WMoSi4 [P2], Nb substituting for Mo (site 1 of 2), 1 in 6; vdW-DF-C09; calculated gap between filled and empty levels: 0.000 eV
rhombohedral BaPb₃ [R-3m, no. 166], (0001) surface, thickness t = 5.7 Å; r2SCAN; density of states within about 0.2 eV of the Fermi level: 0.439 states/eV per atom
monoclinic Co₂AgCu₂ [C2/m, no. 12], (001) surface, thickness t = 4.3 Å; EAM (force field); surface energy: 2.1 J/m2
MgCd2O3 [P-3m1]; PBE; volume: 12 Å³/atom
CrB-type calcium monosilicide [Cmcm, no. 63], (001) surface, thickness t = 3.9 Å; PBEsol; mean distance to the nearest neighbour: 2.656 Å; distance between the film's outermost nuclei: 2.094 Å; shortest distance between two atoms: 2.316 Å
BN [P-6m2], sheet, 1 layer; LDA; energy of formation: -1.7 eV/atom
rhombohedral silver indium telluride [R3m, no. 160]; r²SCAN+D3(BJ); density of states at the Fermi level: 0.116 states/eV per atom
monoclinic Ta₃CN₂ [Cm, no. 8], bismuth-on-tantalum substitution (6-fold site), 1 out of 18; LDA; density of states within about 0.4 eV of the Fermi level: 0.271 states/eV per atom
orthorhombic Fe₂Co₃ZnO₈ [Imm2, no. 44]; PBEsol; volume: 9 Å³/atom
rhombohedral K₄ZnP₂ [R-3m, no. 166], (11-20) surface, thickness t = 5.7 Å; MACE-MPA-0 (machine-learned potential); surface energy: 0.2 J/m2
rhombohedral MgZn₄Te₅ [R3m, no. 160], (11-20) surface, thickness t = 4.3 Å; r2SCAN; ionization energy: 5.7 eV
tetragonal ditantalum silicide [I4/mcm, no. 140], germanium-on-silicon substitution, 1 out of 8; SevenNet-0 (machine-learned potential); substitution energy: 0.8 eV
hexagonal NbOSe [P6₃mc, no. 186], sheet, 2-layer; PBE+D3(BJ); cleavage energy: 0.5 J/m2
WMoSSe3 [Pmn21]; r²SCAN+D3(BJ); volume: 20 Å³/atom
hexagonal InGaS₂ [P6₃mc, no. 186], sheet, 1L; optB88-vdW (remark: doubtful); electron affinity: 4.5 eV
cubic TeS₃ [Im-3m, no. 229], iodine-on-tellurium substitution, 1 out of 8; PET-OMAD-S (machine-learned potential); substitution energy: 0.7 eV
trigonal Sn₂CdSeTe₂ [P3m1, no. 156], phosphorus-on-selenium substitution, 1 out of 4; r2SCAN (remark: doubtful); density of states within about 0.4 eV of the Fermi level: 0.224 states/eV per atom
Be2TeSe [P-4m2]; PBE+D3(BJ); hole mass (harmonic mean over directions): 0.306 m_e
monoclinic MgZnW₂O₈ [P2, no. 3], fluorine-on-oxygen substitution (site 2 of 4), 1 out of 16; PBEsol (remark: doubtful: it includes the strain energy of another functional's geometry); substitution energy: 0.7 eV
rhombohedral MgZnGaAl₃O₈ [R3m, no. 160]; SevenNet-0 (machine-learned potential); bulk modulus: 178 GPa
cubic ZrO2 [Fm-3m]; PBE; volume: 11 Å³/atom; vs observed: volume 10.99 Å³/atom (diffraction)
trigonal Na₃Li₃Sb₂ [P3m1, no. 156], (11-20) surface, thickness t = 5.1 Å; MACE-MPA-0 (machine-learned potential); surface energy: 0.2 J/m2
monoclinic Ni₂AuAg [C2/m, no. 12], (010) surface, thickness t = 5.5 Å; PBE; surface energy: 1.2 J/m2
tetragonal Li₂Mg₃As₂Se [P4/mmm, no. 123], neutral arsenic vacancy, supercell size: 32 atoms, reference: pure elements; PET-MAD-S 1.6 (machine-learned potential); defect formation energy: 1.8 eV
Mn3Ge [Pm-3m], (111) surface, 8.3 Å film; PBEsol; largest spin moment on one atom: 1.986 μB
rhombohedral In₂NSb [R3m, no. 160], (11-20) surface, thickness t = 3.9 Å; PBEsol; electron affinity: 4.0 eV
monoclinic In₃GaSe₄ [Cm, no. 8]; LDA (remark: doubtful: it includes the strain energy of another functional's geometry); energy of formation: -0.5 eV/atom
monoclinic SnGeTe₂ [Cm, no. 8], (010) surface, thickness t = 8.6 Å; optB86b-vdW; electron affinity: 4.2 eV
InGa2Al2As5 [Cm], neutral As vacancy (next to 1 Ga and 3 In), 30-atom cell, from the pure elements; PBE+D3(BJ) (remark: doubtful: it includes the strain energy of another functional's geometry); defect formation energy: 1.5 eV
orthorhombic Pb₄Zr₂HfTiO₁₂ [Amm2, no. 38]; SCAN (remark: doubtful: it includes the strain energy of another functional's geometry); energy of formation: -2.7 eV/atom
A15 Nb3Pb [Pm-3n], Ga substituting for Pb, 1 in 8; r2SCAN; density of states within about 0.4 eV of the Fermi level: 1.082 states/eV per atom
triclinic Sn₅Pb₃S₂Se₂Te₄ [P1, no. 1]; MACE-MPA-0 (machine-learned potential); transverse speed of sound in a polycrystal: 1.506 km/s; elastic Debye temperature: 159.3 K